Calculated properties

Cd2Ge2AsP3 (C2, monoclinic), substitutional indium impurity at the germanium site; the study of a defect (r2SCAN, against HSE06's band edges); E_form (mid-gap Fermi level, growth conditions favoring the defect): 0.50 eV; E_form (lowest-energy defect site, midgap EF, growth conditions favouring the defect): 0.50 eV
Ag2HgGeTe2S2 (C2, monoclinic); G0W0 with the Wannier-Mott model (from r2SCAN) (remark: with the binding by the Wannier-Mott model); computed optical gap E_opt from G_0W_0 plus the Bethe-Salpeter equation: 0.83 eV; lowest direct exciton energy (G0W0+BSE): 0.83 eV
Ba6Sc2Al4O15 (P2/c, monoclinic); r2SCAN meta-GGA; r2SCAN electronic dielectric constant: 3.63
Li16Ta15NbO48 (Cm, monoclinic); r2SCANh; computed energy band gap: 4.02 eV
CaFeF5 (P2_1/c, monoclinic), (1 0 -2) surface; r2SCAN+U; valence band maximum below the vacuum level: 8.31 eV
Mn23B6 (Fm-3m, cubic); r2SCAN meta-GGA (remark: the magnetic order is undecided); largest site-resolved magnetic moment: 3.58 Bohr magnetons; magnetization: 0.24 T; absolute value of the spin polarization at EF: 35 %
TcPt8 (I4/mmm, tetragonal); r2SCAN meta-GGA; B0: 270 GPa
NiSbO4 (I4_1md, tetragonal); r2SCAN meta-GGA; total magnetic moment per atom: 0.17 Bohr magnetons per atom
MgPt6Cu (Fm-3m, cubic); r2SCAN meta-GGA; total magnetic moment per atom: 0.00 Bohr magnetons per atom
Ga24Ge5O46(CO2) (P2/m, monoclinic); r2SCANh; computed band gap with SOC: 3.21 eV; mass density: 5.57 g cm⁻³; energy above the lowest-energy combination of other phases: 69 meV per atom
PtGaSn (P4/nmm); r2SCAN+rVV10; elastic shear modulus: 30 GPa; Young's modulus of elasticity: 84 GPa
GaAl4Sb5 (Imm2); HSE06+D3; V/N: 28.1 A^3/atom
chalcopyrite copper gallium sulfide (I-42d, tetragonal); HSE06 hybrid DFT; computed energy band gap: 2.20 eV; vs measured: band gap = 2.38 eV (chalcopyrite, 298 K)
BaSiN2 (Cmce); HSE06 hybrid DFT; computed energy band gap: 4.12 eV; vs measured: optical gap = 4.1 eV (roughly, at an unstated temperature)
YSn3 (Cmcm, orthorhombic); r2SCAN meta-GGA; computed energy band gap: 0.00 eV
Mg3V2O8 (magnesium orthovanadate) (C2/m, monoclinic); HSE06 hybrid DFT; computed energy band gap: 4.94 eV; vs measured: Mg3V2O8 (Cmce): optical gap = 3.85 eV (fundamental absorption boundary, optical absorption)
Sr2MgAl3 (Cm, monoclinic); r2SCAN meta-GGA; V/N: 26.9 A^3/atom; vs measured: Sr2MgAl3 (P63/mmc): volume = 29.69 Å³/atom (293 K, diffraction)
Sc5Zr5Ga6 (Amm2, orthorhombic), (1 0 0) surface; r2SCAN meta-GGA; specific surface energy: 1.60 J/m²
Ca6HfO8 (Fm-3m); the study of doping limits (r2SCAN, against HSE06's band edges); CBM energy minus n-type Fermi-level pinning energy: 0.26 eV; p-type doping limit relative to the valence band maximum: 1.94 eV
Cu2GaAlSe4 (I-4, tetragonal), (1 0 1) surface; HSE06, as a correction to r2SCAN+rVV10; HSE06 ionization potential: 5.73 eV; HSE06 electron affinity of the most stable surface: 3.90 eV
Sc3Ni2Si3 (Cmcm, orthorhombic); r2SCAN meta-GGA; computed energy band gap: 0.00 eV
Sr16Rh8Ta7PO48 (I4/m, tetragonal), (0 0 1) surface; r2SCAN meta-GGA; specific surface energy: 1.32 J/m²
rock-salt calcium telluride, (1 0 0) surface; r2SCAN meta-GGA; specific surface energy: 0.35 J/m²
Sc6Ni2Pd (Immm, orthorhombic); r2SCAN meta-GGA; elastic shear modulus: 27 GPa; Young's modulus of elasticity: 74 GPa
LuInO3 (P6_3cm, hexagonal); r2SCANh; computed Eg^dir: 3.31 eV; mass density: 8.34 g cm⁻³; energy above the lowest-energy combination of other phases: 30 meV per atom; vs measured: density = 8.3 g/cm³
SrLa4Si3O13 (P6_3, hexagonal); r2SCAN meta-GGA; B0: 123 GPa
Ba2GeSe (C2/m, monoclinic); HSE06 hybrid DFT; computed energy band gap: 0.00 eV
Zr2V2C3 (C2/m), compare: mixture; RPBE; RPBE equilibrium volume: 12.69 A^3/atom; energy of formation E_f at the RPBE level: -0.677 eV/atom
Nb3W(PO4)6 (R3, rhombohedral); HSE06 hybrid DFT; computed Eg^dir: 0.27 eV
In2Se2S (R3m, rhombohedral); r2SCAN meta-GGA; total magnetic moment per atom: 0.00 Bohr magnetons per atom
BaCu4As2 (R-3m, rhombohedral), (10-14) surface; r2SCAN meta-GGA; specific surface energy: 0.66 J/m²
LiPbI3 (P21/m); r2SCAN meta-GGA; mass density: 4.86 g cm⁻³; energy above the lowest-energy combination of other phases: 17 meV per atom; cohesion energy: 2.63 eV/atom